Calculated properties

## orthorhombic Cr5Mn in Cmmm
GGA-PBEsol results
volume: 11.1 Å³/atom

## khatyrkite (Al2Cu)
vdW-DF-C09 results
volume: 14.8 Å³/atom
expt.: volume = 14.96 Å³/atom (diffraction)

## BaZnCu2 in C2/m
r²SCAN+SOC results
remark: doubtful
density of states within about 0.4 eV of the Fermi level: 0.505 states/eV per atom

## cubic RbLiSeO4 in F-43m
GGA-PBEsol results
energy of formation: -1.46 eV/atom

## tetragonal CoGa2Se4 in I-42m
DFT-LDA results
remark: doubtful: it includes the strain energy of another functional's geometry
energy of formation: -0.34 eV/atom

## ScGaAl2N4 in P-42m
DD-r²SCANH results
computed smallest direct gap: 5.186 eV

## monoclinic ordered Al0.4In0.2Ga0.4As in Cm
HISS results
volume: 23.5 Å³/atom

## tetragonal ordered Cs0.5Rb1.5PdH4 in P-4
r²SCAN results
density: 3.297 g/cm³
mean distance to the nearest neighbour: 2.035 Å
lattice constant a: 5.961 Å
lattice constant c: 8.650 Å
mean distance from Cs to its 8 nearest neighbours: 3.102 Å
mean distance from Rb to its 8 nearest neighbours: 3.020 Å

## CoMn in Pm-3m
GGA-PBEsol results
density of states within about 0.4 eV of the Fermi level: 0.897 states/eV per atom
spin polarisation near the Fermi level: 74.48 %
highest zone-centre vibration of the computed cell: 319.6 cm⁻¹
largest spin moment on one atom: 2.718 μB

## orthorhombic KCuTe in Cmcm
HSE results
remark: doubtful: the cell isn't fully relaxed
volume: 43.7 Å³/atom
expt.: KCuTe (P63/mmc): volume = 28.57 Å³/atom (diffraction)

## cubic Sr2Sn in Fm-3m, at 8 GPa
r²SCANh results
computed smallest direct gap: 0.791 eV

## monoclinic ordered Cd0.75Zn0.25S0.75Te0.25 in Pm
GLLB-SC results
mean electron mass: 0.15 m_e

## β-Bi2O3
r²SCAN results
static permittivity: 34.2
expt.: Bi2O3 (P21/c): static permittivity = 18.2 (298 K, at 2 MHz)

## orthorhombic CdBiP in I212121
GGA-PBEsol results
bulk modulus: 37 GPa

## wurtzite CdS, +3% biaxial strain in the (0001) plane
r²SCAN results
strain normal to the (0001) plane: -2.957 %

## KHBr2 in C2/c
DD-RSH-CAM results
computed smallest direct gap: 7.907 eV